Calculated properties

crystal & space group & measured & theory & mean atomic volume [Å³ per atom] \\
\hline
Sc3Al5O12 & Ia-3d & - & PBE0 & 10 \\
zirconium carbosulfide MAX phase & P6$_{3}$/mmc & volume 15.12 Å³/atom (diffraction) & r²SCAN & 16 \\
NiTa$_{2}$O$_{6}$ (nickel tantalate) & P4$_{2}$/mnm & volume 11.33 Å³/atom (diffraction) & r²SCAN & 11 \\
Ti$_{3}$Zr$_{2}$Si$_{4}$ & P2$_{1}$/c & - & r²SCAN & 16 \\
Rb2InTe2 & P21/c & - & r2SCAN+rVV10 & 44 \\
K$_{2}$BeF$_{4}$ (potassium fluoroberyllate) & Pnma & volume 14.41 Å³/atom (diffraction) & r²SCAN & 14 \\
Zn$_{2}$HgTe$_{3}$ & Cc & - & r²SCAN & 31 \\
ZnHg$_{2}$Te$_{3}$ & Imm2 & - & HSE06 & 33 \\
CuZr$_{2}$As & P2$_{1}$/m & - & r²SCAN & 18 \\
UFeSr$_{2}$O$_{6}$ & P2$_{1}$/c & - & r2SCAN+U & 14 \\
Ga$_{7}$Au$_{4}$Sc$_{3}$ & C2/m & - & r²SCAN & 18 \\
Sn$_{2}$TeI$_{2}$ & R$\bar{3}$m & - & HSE06+D3 & 35 \\